When RbFeP3O9 (No. 1) is calculated with r2SCAN+U, the magnetic moment per atom is 0.00 μ_B/atom.

When Cs4FeO3 (P-1) is calculated with r2SCAN+U+rVV10, the magnetic moment per atom is 0.00 μ_B/atom.

When BaCe2CuSe5 (I4/mcm) is calculated with r2SCAN+rVV10, the magnetic moment per atom is 0.00 μ_B/atom.

When TlCoMnS3 (No. 11) is calculated with DFT-r2SCAN, the magnetic moment per atom is 0.00 μ_B/atom.

When TaV2Co5 (No. 139) is calculated with DFT-r2SCAN, the magnetic moment per atom is 1.02 μ_B/atom.

When CuPuF6 (No. 2) is calculated with DFT-r2SCAN, the magnetic moment per atom is 0.38 μ_B/atom.

When Co2In3 (No. 12) is calculated with DFT-r2SCAN, the magnetic moment per atom is 0.00 μ_B/atom.

We ran DFT-r2SCAN on Y4RuGa (C2/c) and found that its magnetic moment per atom is 0.10 μ_B/atom.

When Ba4RhBi (C2/c) is calculated with DFT-r2SCAN, the magnetic moment per atom is 0.05 μ_B/atom.

When Sc2FeAgC (No. 123) is calculated with DFT-r2SCAN, the magnetic moment per atom is 0.00 μ_B/atom.

We ran r2SCAN+rVV10 on Cs3Ce2SnS6 (No. 12) and found that its magnetic moment per atom is 0.00 μ_B/atom.

We ran r2SCAN+U+rVV10 on V3SeI3Br4 (No. 1) and found that its magnetic moment per atom is 0.55 μ_B/atom.

We ran DFT-r2SCAN on MnFeZn6 (P4/mmm) and found that its magnetic moment per atom is 0.70 μ_B/atom.

We ran r2SCAN+U+rVV10 on Fr3FeCl5 (I4/mcm) and found that its magnetic moment per atom is 0.44 μ_B/atom.

We ran r2SCAN+U on Sr2FeOsO6 (Fm-3m) and found that its magnetic moment per atom is 0.00 μ_B/atom.

When Cr4GaSnN2 (No. 187) is calculated with DFT-r2SCAN, the magnetic moment per atom is 0.00 μ_B/atom.

We ran DFT-r2SCAN on Mn(H2PO2)2 (No. 148) and found that its magnetic moment per atom is 0.00 μ_B/atom.

When Ba4CaMo3O12 (Immm) is calculated with r2SCAN+U, the magnetic moment per atom is 0.00 μ_B/atom.

We ran DFT-r2SCAN on Ni2SeS (P3m1) and found that its magnetic moment per atom is 0.00 μ_B/atom.

When Y6PtBi2 (No. 189) is calculated with r2SCAN+rVV10, the magnetic moment per atom is 0.48 μ_B/atom.

We ran DFT-r2SCAN on Sr2SnIrO6 (No. 14) and found that its magnetic moment per atom is 0.00 μ_B/atom.

When LaMgNiFeO6 (No. 7) is calculated with r2SCAN+U, the magnetic moment per atom is 0.50 μ_B/atom.

When MnGeF6 (No. 225) is calculated with r2SCAN+U, the magnetic moment per atom is 0.00 μ_B/atom.

We ran r2SCAN+U on Na2AgCuCl5 (No. 36) and found that its magnetic moment per atom is 0.11 μ_B/atom.

When SrCuCrS3 (No. 63) is calculated with DFT-r2SCAN, the magnetic moment per atom is 0.50 μ_B/atom.

We ran r2SCAN+rVV10 on CsCuScBr6 (No. 1) and found that its magnetic moment per atom is 0.11 μ_B/atom.

We ran r2SCAN+rVV10 on Sc2PuCl6 (No. 12) and found that its magnetic moment per atom is 0.00 μ_B/atom.

We ran DFT-r2SCAN on LaMn2Si2 (No. 74) and found that its magnetic moment per atom is 0.00 μ_B/atom. Experiment gives LaMn2Si2 (I4/mmm) a net moment of 0.688 μB/atom (give or take 0.08, the ferromagnetic component of a canted order, at 3 K, by neutron diffraction, on a powder).

When MnH2Br6 (No. 15) is calculated with r2SCAN+U+rVV10, the magnetic moment per atom is 0.33 μ_B/atom.

When RbBe2PuCl8 (No. 148) is calculated with r2SCAN+rVV10, the magnetic moment per atom is 0.42 μ_B/atom.

We ran r2SCAN+U on Fr2NaVF6 (No. 12) and found that its magnetic moment per atom is 0.20 μ_B/atom.

When double perovskite Ba2MnWO6 is calculated with r2SCAN+U, the magnetic moment per atom is 0.00 μ_B/atom.